Calculated properties

Formula  Symmetry  Case  experiment  Method  Mean atomic volume [Å³ per atom]
In3Al2P2As3  R3m  -  -  DFT (r2SCAN)  25.1
SiO2  I-4  -  SiO2 (P3221): volume 12.56 Å³/atom (diffraction)  HISS  16.4
Pd5CuV2  I4/mmm  -  -  r2SCAN+SOC  14.0
K3InBr4  I4/mmm  -  -  r2SCAN+SOC  36.2
AgLiS  F-43m  -  -  DFT (r2SCAN)  17.9
TiRb2F4Cl2  C2/m  -  -  DFT (LDA)  18.8
Ga3RhZr3Ge2  P-62m  -  -  PET-MAD-S 1.6 (machine-learned potential)  17.3
Ga2In2As3Sb  P3m1  -  -  DFT (LDA)  26.3
SnHgCu2S4  I-42m  -1.5% biaxial strain in the (001) plane  -  DFT (PBEsol)  20.6
B2 IrAl  Pm-3m  +1.5% biaxial strain in the (110) plane  -  hybrid DFT (HSE06)  13.5
B2 CoFe  Pm-3m  -  volume 11.66 Å³/atom (diffraction)  hybrid DFT (HSE06)  11.8
CdTi2N  Cmcm  -  -  DFT (r2SCAN)  14.1
CdMgS2  P4/mmm  -  -  TM  18.9
TiWTa2C2  Pm  -  -  PET-OMat-S (machine-learned potential)  13.3
SnCa2O4  Pbam  -3% biaxial strain in the (001) plane  unstrained SnCa2O4 (Pbam): volume 13.02 Å³/atom (diffraction)  HISS  12.3
Ga2Ru  Fddd  at 3 GPa  -  DFT (LDA)  13.4